Simulation summary

At the HSE06 level, SiGe3O8 in P-4 (+2.4% biaxial strain in the (001) plane) (remark: without LO-TO splitting) shows an ω_max(Γ) of 1065 cm⁻¹.
According to PET-OMAD-S (machine-learned potential), tetragonal zirconium aluminum silicide ZrAl2Si in I4/mmm, No. 139 has a stiffness matrix element C44 of 67.29 GPa, a ν_VRH of 0.214, a polycrystalline P-wave velocity of 6.923 km s⁻¹, a shear sound speed (polycrystalline) of 4.177 km s⁻¹ and a ΘD (elastic) of 540.5 K.
According to HISS, trigonal hafnium niobium titanium nitride HfNbTiN3 in P312, No. 149 has a calculated E_gap of 0.00 eV.
According to PBEsol, cubic Ti-Mo-Ru compound Ti2MoRu in Fm-3m, No. 225 (remark: without LO-TO splitting) has an ω_max(Γ) of 275 cm⁻¹.
According to OFR2, orthorhombic Ti-W compound TiW3 in Immm, No. 71 has a V/N of 15.7 Å³ per atom.
Experimentally, ZnSe (F-43m) at ambient pressure has a volume of 22.76 Å³/atom (diffraction). At the AFQMC level, zinc-blende ZnSe in F-43m, No. 216 (at 2 GPa) shows a V/N of 22.1 Å³ per atom.
In the lab, TaPd2 (Immm) shows a volume of 15.36 Å³/atom (diffraction). According to MACE-MPA-0 (machine-learned potential), orthorhombic Ta-Pd compound TaPd2 in Cmcm, No. 63 (remark: doubtful) has a V/N of 16.1 Å³ per atom.
According to GFN1-xTB (tight binding), hexagonal WSSe in P-6m2, No. 187 (shear strain of +1.2% between the [1-100] and [0001] directions) (remark: doubtful: it relaxed to a cell whose proportions differ from the given one's by over 8%) has a strain energy Es of 0.122 meV atom⁻¹ and a τ of 0.183 GPa.
At the PET-OMat-S (machine-learned potential) level, orthorhombic magnesium zinc oxide Mg3ZnO4 in Imm2, No. 44 shows a V/N of 11.5 Å³ per atom.
At the PET-OMat-S (machine-learned potential) level, SnPb5SiC in I-4 shows an enthalpy of formation of 0.65 eV atom⁻¹.
At the PBE0-1/3 level, tetragonal strontium lead sulfide SrPbS2 in P4/mmm, No. 123 (remark: doubtful: it includes the strain energy of another functional's geometry) shows a PbS–SrS mixing energy (Fm-3m endmembers as reference) of -21.52 meV atom⁻¹.
According to r2SCAN, rhombohedral Al5P3AsSb in R3m, No. 160 has a directionally averaged hole effective mass (harmonic mean) of 0.294 m₀.
According to SevenNet-l3i5 (machine-learned potential), Co2Al3 in P-3m1 (remark: without LO-TO splitting) has an ω_max(Γ) of 364 cm⁻¹.
According to PBEsol, orthorhombic Mg4MnSe2Te3 in Imm2, No. 44 (remark: not the ground state) has a net magnetization of 0.50 μ_B/atom.
At the PBEsol level, monoclinic chromium gallium niobium oxide CrGaNb2O8 in C2/m, No. 12 shows a net magnetization of 0.25 μ_B/atom.
According to PBEsol on HSE06 bands + SOC, rhombohedral Mg2SSe in R-3m, No. 166 (-1% isotropic strain within the (0001) plane) has a directionally averaged electron mobility at 300 K of 145.5 cm2/V·s, a directionally averaged electron mobility in the plane of the applied strain at T = 300 K of 143.5 cm2/V·s, an electron mobility μe normal to the strain plane at 300 K of 149.6 cm2/V·s, a directionally averaged hole mobility at 300 K of 39.60 cm2/V·s, an average hole drift mobility in the plane of strain at 300 K of 56.22 cm2/V·s and a hole mobility μ⊥ at 300 K (perpendicular to the strain plane) of 6.366 cm2/V·s.
At the r2SCAN level, rhombohedral Ga4AlP3As2 in R3m, No. 160 (ε_biax = +3% in the (10-10) plane, all other strains zero) shows an average nearest-neighbor distance of 2.421 angstrom, a minimum distance from Ga to its nearest neighbors of 2.410 angstrom and a longest center-to-vertex distance in the Ga coordination polyhedron of 2.517 angstrom.
According to HSE06, Y2Ag2ZnHgGa4 in C222 has an enthalpy of formation of -0.44 eV atom⁻¹.
At the BEEF-vdW level, tetragonal Fe-Co-Al compound FeCo2Al4 in I4/mmm, No. 139 shows a V/N of 13.2 Å³ per atom.
At the HSE06 level, trigonal Ni-Pt-Pb compound NiPtPb2 in P-3m1, No. 164 shows a calculated E_gap of 0.00 eV.
At the optB86b-vdW level, monoclinic zirconium tin selenide ZrSnSe4 in C2/m, No. 12 shows a calculated E_gap of 0.00 eV.
According to MS0, hexagonal Li-Pt-Ga compound LiPtGa in P63/mmc, No. 194 has a V/N of 14.1 Å³ per atom.
At the PBEsol level, orthorhombic Li2AgAuSnS4 in I222, No. 23 (remark: without LO-TO splitting) shows an ω_max(Γ) of 380 cm⁻¹.
According to r2SCAN, Ca8CdPd3 in P422 (remark: without LO-TO splitting) has an ω_max(Γ) of 208 cm⁻¹.